Simulation summary

Within GGA-PBEsol, cubic Sr3InO (Pm-3m) ((001) biaxial strain, ε = -2%) (remark: without LO-TO splitting) is found to have a highest-frequency Γ mode without LO–TO splitting of 252 1/cm.
Within PBEsol+DMFT, Ta2Mn3Si (R-3m) is found to have a maximum long-time d-shell magnetic moment in the paramagnetic phase of 1.010 Bohr magnetons, a largest instantaneous d-electron local moment of 2.196 Bohr magnetons and a quasiparticle mass enhancement of 2.179.
Zr6Al2P (P-62m) was studied in AM05, where its density of states within about 0.2 eV of the Fermi energy equals 1.042 states/eV per atom.
SnS2 (Fd-3m) (-3.6% uniaxial strain along [001]) was studied in LDA (remark: without LO-TO splitting), where its highest-frequency Γ mode without LO–TO splitting equals 325 1/cm. In the lab, unstrained SnS2 (P-3m1) shows a highest zone-centre phonon of 339 cm⁻¹ (single crystal, room-temperature far-infrared reflectivity).